| Crystal | Symmetry | System | Method | Result | measured |
|---|---|---|---|---|---|
| L12 Pt3In | Pm-3m | -1.5% biaxial strain in the (001) plane | LDA | DOS near EF (about ±0.2 eV) 0.705 states/eV per atom; average Fermi velocity 4.097 10⁵ m/s; strain energy per atom 6.381 meV per atom; average in-plane stress (tensile positive) -4.363 GPa | - |
| orthorhombic MoPt | Pmma, no. 51 | - | r²SCAN | DOS near EF (about ±0.2 eV) 0.650 states/eV per atom; average Fermi velocity 4.072 10⁵ m/s; directionally averaged bare plasma frequency 5.197 eV; mean ρ0 × λ over crystal directions 10.03 10⁻¹⁶ Ω m² | - |
| rhombohedral HfTiN2 | R-3m, no. 166 | - | SCAN | DOS near EF (about ±0.2 eV) 0.389 states/eV per atom; average Fermi velocity 6.553 10⁵ m/s | - |
| rock-salt zirconium carbide | - | - | GGA-PBE | DOS near EF (about ±0.2 eV) 0.154 states/eV per atom; average Fermi velocity 5.622 10⁵ m/s | - |
| IrCu2Al3 | P4/mmm | - | GGA-PBEsol | DOS near EF (about ±0.2 eV) 0.347 states/eV per atom | - |
| trigonal Pt2Ga3 | P-3m1, no. 164 | (0001) plane strained biaxially by +1.5%, remaining dimensions unchanged | GGA-PBE | DOS near EF (about ±0.2 eV) 0.226 states/eV per atom | - |
| trigonal palladium ditelluride | P-3m1, no. 164 | -1.5% uniaxial strain parallel to [11-20] | r²SCAN | DOS near EF (about ±0.2 eV) 0.456 states/eV per atom; average Fermi velocity 6.537 10⁵ m/s; directionally averaged bare plasma frequency 5.288 eV; mean ρ0 × λ over crystal directions 14.18 10⁻¹⁶ Ω m²; strain energy per atom 1.442 meV per atom; longitudinal stress in uniaxial tension (+) or compression (−) -1.240 GPa | unstrained PdTe2 (P-3m1): plasma energy 4.5 eV (in the basal plane, 10 K, infrared reflectivity) |
| hexagonal ZrWC2 | P-6m2, no. 187 | - | r²SCAN | DOS near EF (about ±0.2 eV) 0.147 states/eV per atom; Voigt–Reuss–Hill shear modulus 155.4 GPa; modulus of elasticity (Hill average) 398.0 GPa; C11 553.1 GPa; C12 190.6 GPa; C13 149.0 GPa | - |
| famatinite Cu3SbS4 | - | +0.75% shear deformation between [110] and [001] | GGA-PBEsol | DOS near EF (about ±0.2 eV) 0.265 states/eV per atom; strain energy per atom 0.131 meV per atom; shear stress component 0.291 GPa | - |
| tetragonal CuAl4 | I4/m, no. 87 | - | r²SCAN | DOS near EF (about ±0.2 eV) 0.336 states/eV per atom; directionally averaged bare plasma frequency 9.960 eV; in-plane Drude plasma frequency 9.566 eV; intraband plasma frequency ωp (E ∥ c) 10.71 eV; mean ρ0 × λ over crystal directions 6.891 10⁻¹⁶ Ω m²; product of resistivity and electron mean free path in the ab plane 7.523 10⁻¹⁶ Ω m² | - |
| trigonal TiAgIn2 | P3m1, no. 156 | - | optB88-vdW | DOS near EF (about ±0.2 eV) 0.738 states/eV per atom; average Fermi velocity 2.686 10⁵ m/s | - |
| CsCl-type rhodium aluminide | - | - | GGA-PBE | DOS near EF (about ±0.2 eV) 0.266 states/eV per atom; average Fermi velocity 5.750 10⁵ m/s | - |
| C54 titanium disilicide | Fddd, no. 70 | under 4 GPa pressure | WC | DOS near EF (about ±0.2 eV) 0.360 states/eV per atom | - |
| hcp lithium | - | - | r²SCAN | DOS near EF (about ±0.2 eV) 0.455 states/eV per atom; average Fermi velocity 8.451 10⁵ m/s; Voigt–Reuss–Hill shear modulus 5.44 GPa; modulus of elasticity (Hill average) 14.33 GPa; C11 21.96 GPa; C12 12.99 GPa | Li (Im-3m): shear modulus 2.83 GPa (acoustic pulse-echo); Li (bcc, Im-3m): Young's modulus 11.47 GPa (83 K) |
| D022 TiAl3 | I4/mmm | - | GGA-PBE | DOS near EF (about ±0.2 eV) 0.436 states/eV per atom; average Fermi velocity 4.611 10⁵ m/s | - |
| Heusler HfCu2Al | Fm-3m | - | GGA-PBEsol | DOS near EF (about ±0.2 eV) 0.300 states/eV per atom; average Fermi velocity 7.682 10⁵ m/s; Voigt–Reuss–Hill shear modulus 55.07 GPa; modulus of elasticity (Hill average) 146.9 GPa; C11 192.6 GPa; C12 123.9 GPa | - |